Computed values

Ti3S (space group Cmcm) by GGA-PBEsol -> V/N 14.6 Å³/atom
ScCo2Cd (space group C2/m) by PET-OMat-S (machine-learned potential) -> V/N 15.0 Å³/atom
ordered Si0.5Ge0.125Sn0.375 (space group Cmm2, #35) by GGA-PBEsol -> V/N 25.3 Å³/atom
LiScAuTl (space group F-43m, #216) by MS2 -> V/N 18.1 Å³/atom
Pt5Ag (space group Cmmm, #65) by BLYP -> V/N 17.0 Å³/atom
orpiment (As2S3) by r2SCAN+D3(BJ)-ATM -> V/N 23.9 Å³/atom [lab value: volume = 23.14 Å³/atom (diffraction)]
kesterite-type Cu2ZnSnSe4 by GGA-PBEsol -> V/N 22.6 Å³/atom [lab value: Cu2ZnSnSe4 (I-42m): volume = 22.93 Å³/atom (diffraction)]
InGaB2As3Sb (space group Cm) by PET-OMAD-S (machine-learned potential) -> V/N 19.9 Å³/atom
Ir2AgAuSn8 (space group I4/mmm, #139) by GGA-PBEsol -> V/N 22.9 Å³/atom
CdBeZn2S4 (space group R3m, #160) by PET-OMat-S (machine-learned potential) -> V/N 20.1 Å³/atom
AlYZn4 (space group P6/mmm, #191) by optPBE-vdW -> V/N 18.0 Å³/atom
PbTe2 (space group Pa-3, #205) by BEEF-vdW -> V/N 40.5 Å³/atom